Ga$_2$Cu$_2$Se$_3$Te (space group C2, monoclinic) by GGA-PBEsol -> formation energy -0.39 eV/atom
NiLaSrO$_4$ (space group Cmcm, orthorhombic) by r²SCAN -> density of states within about 0.4 eV of the Fermi energy 0.157 states/eV per atom
SnYMg$_{14}$ (space group P$\bar{6}$m2, hexagonal), neutral tin-on-magnesium antisite defect (Sn$_{\mathrm{Mg}}$) (next to 12 Mg), 32-atom supercell by GGA-PBEsol -> density of states within about 0.4 eV of the Fermi energy 0.522 states/eV per atom
W$_2$Nb$_5$Ta (space group I4/mmm, tetragonal), (100) face, 6.9 Å thin film by HSE -> calculated bandgap energy 0.00 eV
Po$_6$Bi$_2$As$_4$Se$_3$ (space group C2/m, monoclinic) by PET-MAD-S 1.6+D3(BJ) (machine-learned potential) -> formation energy -0.03 eV/atom
OsSi2 (space group Cmce) by HSE -> calculated bandgap energy 1.48 eV; vs experimental value: band gap 1.4 eV (thermal activation of high-temperature resistivity)
AlLuMgO$_4$ (space group R3m, rhombohedral), (11$\bar{2}$0) face, 8.4 Å thin film by HISS -> IP 7.01 eV
Ca2CoCuN2 (space group Pmmm), neutral Cu_{Ca} center, 24-atom cell, chemical potentials of the pure elements by r2SCAN+rVV10 (remark: doubtful: it includes the strain energy of another functional's geometry) -> formation energy 4.08 eV
Ni$_4$MnSc (space group F$\bar{4}$3m, cubic), copper-on-nickel substitution (Cu$_{\mathrm{Ni}}$), substitution level 1/16 by r²SCAN -> ΔE$_{sub}$ 0.28 eV
Ag$_5$MgSr (space group I$\bar{4}$m2, tetragonal) by GGA-PBEsol -> lowest Γ-point phonon frequency excluding acoustic modes (imaginary reported as negative) 66.68 cm^-1
cesium diiodobromide (space group Pnma, orthorhombic), (001) face, 14.5 Å thin film by HSE -> EA 3.65 eV
delafossite copper(I) gallium oxide, molybdenum-on-gallium substitution (Mo$_{\mathrm{Ga}}$), doped with 14.3% molybdenum by RS-DDH -> calculated largest eigenvalue gap in the neighborhood of the Fermi level 1.910 eV, calculated energy gap between occupied and unoccupied states 1.910 eV, total spin magnetic moment of the cell 3 μ_B, maximum local spin moment 2.512 μ_B; vs experimental value: undoped CuGaO2 (R-3m): band gap 2.55 eV (powder, optical absorption)